First-principles data

| Formula | Symmetry | measured | Method | Result |
|---|---|---|---|---|
| Gd4Fe3O12 | No. 2 | - | r2SCAN | cell volume per atom 11.9 Å³ per atom |
| KLiAgSbS4 | No. 82 | - | r2SCAN | band gap temperature coefficient near 300 K at fixed lattice (r2SCAN phonons) -0.938 meV/K |
| La4Be2Al2O11 | No. 5 | - | r2SCAN | B_0 178 GPa |
| Sc3Te3Se | No. 214 | - | r2SCAN+rVV10 | net spin moment 0.00 μ_B/atom |
| Bi8Al2CrSi9O36 | No. 6 | - | G0W0 from r2SCAN (with r2SCAN's spin-orbit coupling added) | minimum vertical band gap from one-shot GW with spin-orbit coupling 4.03 eV; computed difference between the direct and fundamental band gaps (G0W0+SOC) 0.00 eV |
| Mn2FeGa2Al | No. 65 | - | r2SCAN | cell volume per atom 13.6 Å³ per atom |
| 2H-BaMnO3 | P63/mmc | - | r2SCAN+rVV10 | modulus of rigidity 33 GPa; modulus of elasticity 89 GPa |
| ZnCr2O4 | Fd-3m | formation enthalpy = -1550 kJ/mol (298 K, thermochemical tables) | r2SCAN+U | E_form -2.26 eV/atom |